DFT results

crystal	symmetry	theory	remark	mean atomic volume [A^3/atom]	experiment
Fe5Co3Ni2	C2/m	r2SCAN	-	11.4	-
Ti3WCo2	P4/mmm, no. 123	r²SCAN+rVV10	-	13.8	-
Hf3ScZn2Al6	R3m, no. 160	r2SCAN	-	16.9	-
MoPt2Se2S3Te	P1	r²SCAN+rVV10	-	21.9	-
Zn2InAl2	I4/mmm, no. 139	PBEsol	-	18.1	-
LuSb5TeO12	P1, no. 1	rev-vdW-DF2	-	14.6	-
Hf4TiN5	I4/m, no. 87	SevenNet-l3i5 (machine-learned potential)	-	11.3	-
MgNi4Ag4	I4/mmm, no. 139	BEEF-vdW	-	15.0	-
CuIn	I4/m, no. 87	PBEsol	-	18.5	-
FeCo4Pt	P6/mmm, no. 191	r2SCAN	-	11.9	-
CsRb2K2LiBi2	R-3m, no. 166	PBEsol	-	41.3	-
Mg6Se4TeS	Cm, no. 8	SCAN+rVV10	-	26.4	-
Cd3ZnS3Te	P3m1, no. 156	PET-OMAD-S+D3(BJ) (machine-learned potential)	-	24.6	-
Sr5N2Se2	C2/m, no. 12	PET-MAD-S 1.6 (machine-learned potential)	-	26.5	-
Pd13Ni2	P-1, no. 2	MEAM (force field)	-	14.3	-
HfZr2TiS4O4	C2, no. 5	HSE06	-	18.1	-
RhPd4Zn5	P4/mmm	PET-OMAD-S (machine-learned potential)	-	13.5	-
SrPdAl3	I4mm, no. 107	PBEsol	-	20.5	-
Ca3Mg6SbP2As3	P31m, no. 157	HSE06	-	23.5	-
MgZrPt2	Cmcm, no. 63	HSE06	-	17.8	-
Nb3Ru	Cmcm, no. 63	r2SCAN	-	16.7	-
ScSbTe	I4/mmm	r2SCAN	-	25.8	-
BaIr2In5	Immm, no. 71	CHGNet 0.3.0 (machine-learned potential)	doubtful: it relaxed to a cell whose proportions differ from the given one's by over 8%	24.5	-
AgCo3IrAl3	P4mm, no. 99	PBEsol	-	13.2	-
YBiO4	P2/c	PBEsol	-	13.0	-
Cr2Ir2C	C2/m, no. 12	PBEsol	-	11.2	-
SnCdHg2Se4	I-42m	PBEsol	-	30.6	-
CaCrO3	Pnma, no. 62	MACE-MPA-0 (machine-learned potential)	not the ground state	11.1	-
Ni2Pd2CuAg	P-1, no. 2	EAM (force field)	-	13.7	-
NpCl3	P63/m, no. 176	PBEsol	-	24.2	volume 25.36 Å³/atom (diffraction)
Ta2VW3	P4/mmm, no. 123	PET-OMat-S (machine-learned potential)	-	16.3	-
Au4Cu2Zn3	C2/m	HSE06	-	15.3	-